| Compound | Symmetry | Case | Theory | Remark | Result | experiment |
|---|---|---|---|---|---|---|
| Ca3InN3 | P63/m | - | DFT-PBEsol | - | calculated largest E$_{g}$ near the Fermi energy 0.591 eV; calculated energy gap between occupied and unoccupied states 0.591 eV | - |
| Ga$_{14}$Se$_{7}$Bi$_{2}$Te$_{12}$ | No. 1 | well-separated dopants | rev-vdW-DF2 | - | calculated largest E$_{g}$ near the Fermi energy 0.683 eV; calculated energy gap between occupied and unoccupied states 0.000 eV | - |
| ZrIBr$_{2}$ | No. 38 | Se$_{Br}$ defect (site 1 of 3), substitution level 1/16 | HSE06+D3(BJ) | - | calculated largest E$_{g}$ near the Fermi energy 0.482 eV; calculated energy gap between occupied and unoccupied states 0.000 eV | - |
| SrCa2Te3 | P-3m1 | I substituting for Te (next to 3 Ca and 3 Sr), 1 in 12 | r2SCAN+D3(BJ) | - | calculated largest E$_{g}$ near the Fermi energy 2.057 eV; calculated energy gap between occupied and unoccupied states 0.000 eV | - |
| radium zirconium tin oxide (Ra$_{2}$ZrSnO$_{6}$) | No. 225 | neutral Va$_{Zr}$ defect, 40-site supercell | mBEEF | doubtful | calculated largest E$_{g}$ near the Fermi energy 4.133 eV | - |
| zinc-blende LiBr | - | S$_{Br}$ defect, substitution level 1/27 | DD-r2SCANH | doubtful | calculated largest E$_{g}$ near the Fermi energy 4.120 eV | undoped LiBr (Fm-3m): band gap = 7.9 eV |
| alpha-Bi$_{2}$Se$_{3}$ | - | S$_{Se}$ defect (6-fold site), substitution level 1/21 | r2SCANh+SOC | - | calculated largest E$_{g}$ near the Fermi energy 0.256 eV; calculated energy gap between occupied and unoccupied states 0.256 eV | undoped Bi2Se3 (tetradymite, R-3m): band gap = 0.27 eV (298 K) |
| strontium lutetium bismuth oxide (Sr$_{2}$LuBiO$_{6}$) | No. 12 | neutral Sr$_{i}$ defect, 30-site supercell | DFT-HSE06 | doubtful | calculated largest E$_{g}$ near the Fermi energy 1.817 eV | - |
| LiVN2 | I-42d | - | r2SCAN+D3(BJ) | - | calculated largest E$_{g}$ near the Fermi energy 1.638 eV; calculated energy gap between occupied and unoccupied states 1.638 eV | - |
| Pb2VO2F5 | P-1 | Sr substituting for Pb (site 1 of 2), 1 in 8 | HISS | - | calculated largest E$_{g}$ near the Fermi energy 4.815 eV; calculated energy gap between occupied and unoccupied states 4.815 eV | - |
| cadmium zinc telluride (Cd$_{7}$ZnTe$_{8}$) | No. 156 | neutral Va$_{Te}$ defect (site 1 of 8), 48-site supercell | DFT-HSE06 | - | calculated largest E$_{g}$ near the Fermi energy 1.461 eV; calculated energy gap between occupied and unoccupied states 1.461 eV | - |
| Cu3Nb2O8 | P-1 | B substituting for Cu (site 1 of 2), 1 in 6 | PBEsol0 | not the ground state; doubtful | calculated largest E$_{g}$ near the Fermi energy 1.884 eV | Cu3Nb2O8 (P-1): band gap = 2.5 eV (film, 145 nm, 295 K, UV-vis absorption edge) |
| wurtzite ZnSe | P63mc | Fe substituting for Zn, 5.56% Fe | DFT-HSE06 | doubtful | calculated largest E$_{g}$ near the Fermi energy 2.456 eV; calculated energy gap between occupied and unoccupied states 2.456 eV | undoped ZnSe (wurtzite, P63mc): band gap = 2.8 eV (300 K, direct) |
| zinc tin antimonide (ZnSnSb$_{2}$) | No. 122 | - | TPSSh | - | calculated largest E$_{g}$ near the Fermi energy 0.479 eV; calculated energy gap between occupied and unoccupied states 0.479 eV | band gap = 0.4 eV (chalcopyrite) |
| copper gallium tin selenide (CuGaSnSe$_{4}$) | No. 82 | neutral Va$_{Se}$ defect, 35-site supercell | DFT-HSE06 | - | calculated largest E$_{g}$ near the Fermi energy 1.461 eV; calculated energy gap between occupied and unoccupied states 1.461 eV | undoped CuGaSnSe4 (tetragonal): band gap = 1.42 eV |
| strontium tin oxide (Sr$_{4}$SnO$_{6}$) | No. 167 | neutral Sr$_{i}$ defect, 44-site supercell | DFT-HSE06 | - | calculated largest E$_{g}$ near the Fermi energy 2.627 eV; calculated energy gap between occupied and unoccupied states 2.627 eV | - |
| β-TeO$_{3}$ | - | Ta$_{Te}$ defect, substitution level 1/8 | TASK | - | calculated largest E$_{g}$ near the Fermi energy 2.438 eV; calculated energy gap between occupied and unoccupied states 0.000 eV | undoped TeO3 (VF3-type rhombohedral (phase I, beta-TeO3), R-3c): band gap = 3.25 eV (powder) |
| TiPtO4 | I41md | - | DFT-HSE06 | - | calculated largest E$_{g}$ near the Fermi energy 2.336 eV; calculated energy gap between occupied and unoccupied states 2.336 eV | - |
| Cr3AgO8 | P-1 | - | DFT (LDA) | - | calculated largest E$_{g}$ near the Fermi energy 0.518 eV; calculated energy gap between occupied and unoccupied states 0.518 eV | - |
| scheelite-type WBaO$_{4}$ | No. 88 | - | MS0 | - | calculated largest E$_{g}$ near the Fermi energy 5.183 eV; calculated energy gap between occupied and unoccupied states 5.183 eV | - |
| SnSiGe$_{2}$ | No. 115 | Sb$_{Sn}$ defect (site 1 of 2), 12.5% Sb substitution | DFT-HSE06 | - | calculated largest E$_{g}$ near the Fermi energy 0.328 eV; calculated energy gap between occupied and unoccupied states 0.000 eV | - |
| GaSeS | No. 1 | neutral Va$_{Ga}$ defect (next to 2 S and 2 Se), 36-site supercell | DFT-PBEsol | doubtful | calculated largest E$_{g}$ near the Fermi energy 0.522 eV | - |
| ZnMgSSe | No. 186 | - | DFT-HSE06 | - | calculated largest E$_{g}$ near the Fermi energy 3.110 eV; calculated energy gap between occupied and unoccupied states 3.110 eV | - |
| Cu$_{2}$Tl$_{2}$GeTe$_{4}$ | No. 42 | - | DFT-HSE06 | doubtful | calculated largest E$_{g}$ near the Fermi energy 0.627 eV; calculated energy gap between occupied and unoccupied states 0.627 eV | - |